Calculated properties

[DFT (PBEsol)] CeRuSiH [P4/nmm], V_{Ce}^×, 32-site supercell, all Δμ = 0 relative to the elemental phases: ΔEf = 4.43 eV
[r²SCAN+SOC] LaPtAs [P63/mmc]: average DOS within approximately ±0.4 eV of the Fermi level = 0.300 states/eV per atom
[DFT (PBEsol)] OsO2Cl2, two-dimensional (2D) nanosheet: work function Φ = 6.93 eV
[HSE06 hybrid DFT] CsAsF4 [C2], (100) surface, 15.2 Å film: calculated direct gap Eg,dir = 6.330 eV
[mTASK] SiBiTe3, two-dimensional (2D) nanosheet: ionization energy = 5.47 eV
[SOGGA] V5GaGe2 [I4/mcm], (101) surface, 10.6 Å film: work function Φ = 4.35 eV
[HSE06 hybrid DFT] V6WGe [Pm-3], W_{V}^×, 32-site supercell, all Δμ = 0 relative to the elemental phases (remark: doubtful: it includes the strain energy of another functional's geometry): ΔEf = 0.35 eV
[PET-MAD-S 1.6 (machine-learned potential)] Ti5RhSb2 [I4/mcm], (101) face, slab thickness = 9.2 Å: surface formation energy = 1.69 J/m2
[SevenNet-0 (machine-learned potential)] V5IrGa2 [I4/mmm] (remark: doubtful: it relaxed to a cell whose proportions differ from the given one's by over 8%): formation energy from the elements = -0.34 eV atom⁻¹
[r2SCAN meta-GGA] ScVSb [Pnma], (100) surface, 10.7 Å film (remark: doubtful): net spin moment = 0.51 μ_B/atom
[r2SCAN meta-GGA] stillwellite-type LaBSiO5 [P31], V_{O}^× (site 3 of 5), 24-atom supercell: mean outward displacement of first-shell atoms from the defect site = -0.212 Å, maximum host-atom displacement = 0.324 Å
[r²SCAN+rVV10] delafossite PtCoO2, Sn_{Co}, substituted fraction x = 1/7: average DOS within approximately ±0.4 eV of the Fermi level = 0.352 states/eV per atom
[DFT-LDA] Cs2LiAlCl6 [P-3m1] (remark: doubtful: it includes the strain energy of another functional's geometry): formation energy from the elements = -2.04 eV atom⁻¹
[MACE-MPA-0 (machine-learned potential)] Be2HgZnS4 [Cm], (010) face, slab thickness = 7.3 Å: surface formation energy = 0.19 J/m2
[PET-OMat-S (machine-learned potential)] Ta3Se4 [P63/m]: Hill shear modulus = 43.93 GPa, Young's modulus (Voigt–Reuss–Hill average) = 110.3 GPa, elastic stiffness c11 = 106.7 GPa, elastic stiffness c12 = 40.52 GPa, elastic stiffness c13 = 59.04 GPa, elastic stiffness c33 = 174.5 GPa
[HSE06 hybrid DFT] V3Rh7 [C2/m], (100) face, slab thickness = 13.3 Å: work function Φ = 4.25 eV
[rev-vdW-DF2] CaSn2 [R-3m], In_{Sn} (6-fold site), substituted fraction x = 1/16: average DOS within approximately ±0.4 eV of the Fermi level = 0.165 states/eV per atom
[PBE0] La3FeAl2O9 [P-3m1], neutral La vacancy (site 1 of 2), 45-atom cell: calculated occupied-unoccupied gap = 3.347 eV, total magnetization of the cell = 6 Bohr magnetons, maximum spin magnetic moment on a single atom = 1.877 Bohr magnetons
[r2SCAN meta-GGA] Ti2MnIn [P4/mmm], (110) face, slab thickness = 4.3 Å: work function Φ = 4.42 eV
[bond-order (force field)] ordered Cd0.6Zn0.4Te [I-4m2]: average volume per atom = 31.3 Å^3/atom
[MACE-MPA-0 (machine-learned potential)] Y3Rh2Au3 [P-62m]: wavenumber of the lowest-lying optical phonon at the Brillouin zone centre (negative if imaginary) = 63.50 cm^-1
[r2SCAN meta-GGA] CuHg2AlSe4 [I-4]: Hill shear modulus = 20.78 GPa, Young's modulus (Voigt–Reuss–Hill average) = 55.80 GPa, elastic stiffness c11 = 77.25 GPa, elastic stiffness c12 = 51.57 GPa, elastic stiffness c13 = 50.48 GPa, elastic stiffness c33 = 72.45 GPa
[r2SCAN meta-GGA] SrCuP [P-6m2], (11-20) face, slab thickness = 10.1 Å: nearest-neighbor distance averaged over all atoms = 2.510 Å, distance between the top and bottom atomic planes of the slab = 8.347 Å, min. internuclear distance = 2.215 Å
[HSE06 hybrid DFT] Mo3VS3Se5 [P3m1], Fe substituting for Mo (site 1 of 3), 1 in 9: total magnetization of the cell = 5.024 Bohr magnetons, maximum spin magnetic moment on a single atom = 2.634 Bohr magnetons
[DFT (PBEsol)] GdAuSn [P63mc], (10-10) surface, 4.0 Å film: net spin moment = 2.46 μ_B/atom
[HSE06 hybrid DFT] Sr2TaNbO6 [P4/mmm], Nb_{Sr}^×, 40-site supercell, all Δμ = 0 relative to the elemental phases (remark: doubtful: it includes the strain energy of another functional's geometry): ΔEf = 4.61 eV
[PET-MAD-S 1.6 (machine-learned potential)] Sc4Ru2ZnGa [R-3m], (11-20) face, slab thickness = 11.4 Å: surface formation energy = 1.57 J/m2
[TM] BaSrAg2Zn2 [P-3m1], neutral Ag vacancy, 24-atom cell, from the pure elements (remark: doubtful: it includes the strain energy of another functional's geometry): ΔEf = 0.74 eV
[BEEF-vdW] Pd8In [I4/mmm], (110) surface, 5.9 Å film: work function Φ = 5.16 eV
[DFT (PBEsol)] Mg2Ge2PSb3 [C2]: bulk modulus K = 48 GPa
[HSE06 hybrid DFT] CdSnP2 chalcopyrite, Ge_{Sn}, substituted fraction x = 1/10: calculated widest band gap in the vicinity of the Fermi level = 1.204 eV, calculated occupied-unoccupied gap = 1.204 eV; vs experiment: undoped CdSnP2 (I-42d): band gap = 1.17 eV
[HSE06 hybrid DFT] Co3Pt [I4/mmm] (remark: doubtful: the cells may be in different spin or electronic states, so their differences needn't come from the stated change): average DOS within approximately ±0.4 eV of the Fermi level = 0.334 states/eV per atom, spin polarisation near the Fermi level = -46.54 %, maximum spin magnetic moment on a single atom = 2.226 Bohr magnetons